{"formula": "SnPb2CGe2", "sg": "I-4m2", "xc": "DFT-r2SCAN", "calculated band gap [eV]": 0.00}
{"formula": "SrBi2S4", "sg": "Cmcm", "xc": "DFT-PBEsol", "remark": "without LO-TO splitting", "ω_max(Γ) [cm⁻¹]": 294}
{"formula": "TaTiN", "sg": "P-3m1", "xc": "PET-MAD-S 1.6 (machine-learned potential)", "elastic stiffness constant C44 [GPa]": 95.37, "ν_VRH": 0.274, "longitudinal sound velocity v_l (polycrystalline) [km/s]": 5.652, "transverse acoustic velocity v_T in polycrystalline form [km/s]": 3.153, "Debye temperature from elastic wave velocities [K]": 446.0}
{"formula": "Ag1 Al1 Ga1 Ru1", "sg": "F-43m", "xc": "DFT-r2SCAN", "mass density [g cm⁻³]": 8.728, "average nearest-neighbor distance [Å]": 2.663, "a [Å]": 6.150, "average Ag-site bond length (8 nearest neighbors) [Å]": 2.663}
{"formula": "Ni1 Pd3 Ru4 Si4", "sg": "I-42m", "xc": "DFT-HSE06", "remark": "doubtful", "volume [Å^3/atom]": 13.6}
{"formula": "Be2 Se5 Zn3", "sg": "R3m", "xc": "DFT-r2SCAN", "lowest optical-branch frequency at the BZ center (negative for an imaginary mode) [cm⁻¹]": 43.00, "direction-averaged optical dielectric constant": 6.002, "mean long-wavelength refractive index": 2.450, "linear birefringence (e-ray index minus o-ray index)": 0.029}
{"formula": "As1 Ba4 Mg2 Sb3", "sg": "Cm", "xc": "WC", "harmonic mean of the directional hole effective masses [m0]": 0.353}
{"formula": "La2 Mg1 O6 Si1", "sg": "R-3", "xc": "SOGGA11", "harmonic mean of the directional hole effective masses [m0]": 1.847}
{"formula": "Ga1 In1 Sb2", "sg": "P3m1", "xc": "PET-OMAD-S (machine-learned potential)", "bulk modulus B_0 [GPa]": 44}
{"formula": "cubic ScF3", "xc": "r2SCAN+D3(BJ)", "remark": "without LO-TO splitting", "ω_max(Γ) [cm⁻¹]": 475, "lab value": "highest zone-centre phonon = 520 cm⁻¹ (powder, infrared absorption band)"}
{"formula": "CsAuBr6", "sg": "R-3", "xc": "r2SCAN+D3(BJ)-ATM", "remark": "doubtful", "average electron effective mass [m0]": 1.56}
{"formula": "Al3 As1 P2", "sg": "Imm2", "case": "at 3 GPa", "xc": "DFT-r2SCAN", "volume [Å^3/atom]": 20.6}
{"formula": "Hf3 O8 Si1", "sg": "I-42m", "case": "on the lattice of Hf3GeO8", "xc": "DFT-PBEsol", "lowest optical-branch frequency at the BZ center (negative for an imaginary mode) [cm⁻¹]": 85.24}
{"formula": "F6 K3 Zn1", "sg": "P-1", "case": "+1.5% biaxial strain in the (001) plane", "xc": "DFT-r2SCAN", "lowest optical-branch frequency at the BZ center (negative for an imaginary mode) [cm⁻¹]": 59.02}
{"formula": "Cs1 Cu1 Se2 Zn1", "sg": "Cmme", "xc": "PET-OMat-S (machine-learned potential)", "volume [Å^3/atom]": 28.7}
{"formula": "Al3 As5 Ga2", "sg": "Cm", "case": "-1.6% uniaxial strain along [100]", "xc": "DFT-PBEsol", "strain energy E_s [meV/atom]": 2.252, "applied uniaxial stress (σ > 0 for tension) [GPa]": -1.979}
{"formula": "Ag1 Ba1 In1 Mg2", "sg": "I4mm", "xc": "DFT-HSE06", "remark": "without LO-TO splitting", "ω_max(Γ) [cm⁻¹]": 204}
{"formula": "Ba1 Ir1 O6 Rh1", "sg": "P312", "xc": "MS-PBEl", "N(E) within ~0.2 eV of E_F [states/eV per atom]": 0.490}
{"formula": "Au1 F2", "sg": "Cmce", "case": "-2% uniaxial strain along [001]", "xc": "LDA (VWN)", "N(E) within ~0.2 eV of E_F [states/eV per atom]": 0.489}
{"formula": "Pd1 Pt1 Si2 Ti2", "sg": "Pmn21", "xc": "MACE-MPA-0 (machine-learned potential)", "enthalpy of formation [eV atom⁻¹]": -0.94}
{"formula": "Hf2 Mo1 Ni1", "sg": "P4/mmm", "xc": "MACE-MPA-0 (machine-learned potential)", "remark": "without LO-TO splitting", "ω_max(Γ) [cm⁻¹]": 198}
{"formula": "Ag1 K5 O2 Po1", "sg": "P4/mmm", "xc": "DFT (LDA)", "elastic stiffness constant C13 [GPa]": 16.62, "elastic stiffness constant C33 [GPa]": 60.58, "elastic stiffness constant C44 [GPa]": 7.98, "ν_VRH": 0.303, "longitudinal sound velocity v_l (polycrystalline) [km/s]": 3.495, "transverse acoustic velocity v_T in polycrystalline form [km/s]": 1.859}
{"formula": "Bi2 Mg1 Rb2 Sr1", "sg": "P-4m2", "xc": "MS-B86bl", "remark": "doubtful", "harmonic mean of the directional hole effective masses [m0]": 1.922}
{"formula": "KCsLiVTe4", "sg": "I-4", "xc": "DFT-HSE06", "volume [Å^3/atom]": 39.5}